compound & space group & system & theory & remark & result & expt. \\
\hline
MoNbTe$_8$W$_2$ & No. 25 & Sb at the Te position (Sb$_\text{Te}$) (next to 1 Nb and 2 W), 1 of 16 replaced & r2SCAN+rVV10 & - & a-axis length 3.572 Å; length of lattice vector b 14.07 Å; c 6.198 Å; average nearest-neighbor distance at the 3-coordinate dopant site 2.764 Å; ΔV/V (per-atom volumes) -0.658 % & - \\
BiIn$_2$P & No. 122 & Sn at the Bi position (Sn$_\text{Bi}$), 1 of 8 replaced & DFT (r2SCAN) & - & a-axis length 6.363 Å; c 12.41 Å; average nearest-neighbor distance at the 4-coordinate dopant site 2.815 Å; ΔV/V (per-atom volumes) -0.415 % & - \\
Fe$_6$GeMn & No. 187 & Zn at the Fe position (Zn$_\text{Fe}$) (site 2 of 2), 1 of 18 replaced & DFT (PBEsol) & doubtful & a-axis length 4.996 Å; c 4.025 Å; average nearest-neighbor distance at the 12-coordinate dopant site 2.524 Å; ΔV/V (per-atom volumes) 1.877 % & - \\
Rh3Co7 & P-6m2 & Ru substituting for Co (site 2 of 4), 4.76% Ru & DFT (r2SCAN) & - & a-axis length 2.595 Å; c 20.56 Å; average nearest-neighbor distance at the 12-coordinate dopant site 2.565 Å; ΔV/V (per-atom volumes) 0.957 % & - \\
SnGe3Se8 & C2 & Te substituting for Se (site 4 of 4), 1 in 24 & DFT (r2SCAN) & - & a-axis length 8.554 Å; length of lattice vector b 9.735 Å; c 8.575 Å; average nearest-neighbor distance at the 2-coordinate dopant site 2.650 Å; ΔV/V (per-atom volumes) 1.363 % & - \\
Cd$_2$Hg$_3$Se$_6$Zn & No. 156 & S at the Se position (S$_\text{Se}$) (next to 1 Cd and 3 Hg), 1 of 24 replaced & DFT (r2SCAN) & - & a-axis length 4.284 Å; c 21.15 Å; average nearest-neighbor distance at the 4-coordinate dopant site 2.571 Å; ΔV/V (per-atom volumes) -0.529 % & - \\
BaSi2 & Pnma & - & DFT (PBEsol) & - & a-axis length 8.862 Å; length of lattice vector b 6.620 Å; c 11.35 Å & a = 8.92, b = 6.75, c = 11.57 Å (diffraction, on the paper's own axes) \\
Y4Zr3O12 & P-1 & - & hybrid DFT (HSE06) & - & a-axis length 6.298 Å; length of lattice vector b 6.353 Å; c 6.544 Å & - \\
Fe$_2$O$_3$ (ferric oxide) & - & (100)-oriented slab, film thickness ~10 Å & DFT (PBEsol) & - & a-axis length 4.804 Å; length of lattice vector b 4.927 Å; mean nearest-neighbour (NN) spacing 1.846 Å; thickness excluding van der Waals radii 9.086 Å & - \\
NSiTi$_2$ & No. 194 & Bi at the Si position (Bi$_\text{Si}$), 1 of 8 replaced & DFT (r2SCAN) & - & a-axis length 3.011 Å; c 12.84 Å; average nearest-neighbor distance at the 12-coordinate dopant site 2.891 Å; ΔV/V (per-atom volumes) 3.116 % & - \\
Cu$_3$NiTe$_4$ & No. 215 & - & DFT (r2SCAN) & - & a-axis length 5.772 Å & - \\
AsGa$_6$Sb$_5$ & No. 146 & - & DFT (r2SCAN) & - & a-axis length 7.388 Å; c 21.12 Å & - \\
CuHfTi & No. 107 & - & DFT (r2SCAN) & - & a-axis length 3.057 Å; c 10.82 Å; density ρ 9.524 g/cm^3; mean nearest-neighbour (NN) spacing 2.725 Å; minimum atomic pair distance r$_{min}$ 2.655 Å & - \\
Zr5RhZn4 & P4/mmm & - & DFT (r2SCAN) & - & a-axis length 3.333 Å; c 16.39 Å; density ρ 7.484 g/cm^3; mean nearest-neighbour (NN) spacing 2.864 Å; minimum atomic pair distance r$_{min}$ 2.838 Å & - \\
EuPt2 & Fd-3m & Fe substituting for Pt, 1 in 16 & DFT (PBEsol) & - & a-axis length 7.647 Å; average nearest-neighbor distance at the 6-coordinate dopant site 2.595 Å; ΔV/V (per-atom volumes) -0.744 % & - \\
CuIrNiS$_4$ & No. 74 & - & DFT (PBEsol) & - & a-axis length 6.746 Å; length of lattice vector b 6.900 Å; c 9.576 Å & - \\